Computed values

compound, symmetry, system, lab value, method, remark, result
rhombohedral In₅Ga₂SbAs₆, R3m, -, -, PET-OMAD-S (machine-learned potential), -, formation energy -0.17 eV/atom
pentlandite nonacobalt octasulfide, -, (001) plane strained biaxially by -1%, -, PET-OMAD-S (machine-learned potential), -, E(ε) − E(0) 2.239 meV per atom; average of the two in-plane principal stresses (tension taken as positive) -2.865 GPa
orthorhombic tantalum(V) oxide, Cmmm, uniaxial strain ∥ [001]: -0.8%, "unstrained Ta2O5 (Amm2): band gap 4.0 eV (powder, diffuse reflectance)", DFT (PBE), -, calculated lowest direct band-gap energy E_dir 2.832 eV
monoclinic ZrTi₃Ge₄Si₄, C2, uniaxial strain ∥ [001]: -0.5%, -, DFT (PBE), -, "DOS within ~0.4 eV of EF 0.367 states/eV per atom; E(ε) − E(0) 0.310 meV per atom; uniaxial stress (+ tensile, − compressive) -1.447 GPa"
rhombohedral HfZrNi₂Sn₂, R3m, "under uniaxial strain of +2% in the [0001] direction, other dimensions fixed", -, DFT-LDA, -, electron effective mass m* 0.52 m0
MgCdZn2O4, Amm2, -1.2% biaxial strain in the (001) plane, -, MACE-MPA-0+D3(BJ) (machine-learned potential), -, E(ε) − E(0) 1.940 meV per atom; average of the two in-plane principal stresses (tension taken as positive) -1.914 GPa
beta-lithium aluminide, -, "(111)-plane biaxial strain: +2%, cell clamped out of plane", -, DFT (PBE), -, DOS within ~0.2 eV of EF 0.184 states/eV per atom; mean Fermi speed 5.665 10⁵ m/s; E(ε) − E(0) 4.986 meV per atom; average of the two in-plane principal stresses (tension taken as positive) 2.406 GPa
cubic Sc₆Co₆NiAl₁₆, Fm3̄m, -, -, DFT (PBE), -, mean atomic volume 15.2 Å^3/atom
hexagonal CoAs₆Te₂, P6̄2m, -, -, r2SCAN meta-GGA, doubtful, density of states at the Fermi level 0.530 states/eV per atom
tetragonal ZnSnO₂, P4mm, -, -, HSE06@PBE, -, calculated band gap 2.21 eV
hexagonal Ti₆AlSiC₄, P6̄m2, -, -, DFT (PBEsol), -, formation energy -0.89 eV/atom
orthorhombic InAlPSb, Pmm2, -, -, SevenNet-l3i5+D3(BJ) (machine-learned potential), -, mean atomic volume 27.1 Å^3/atom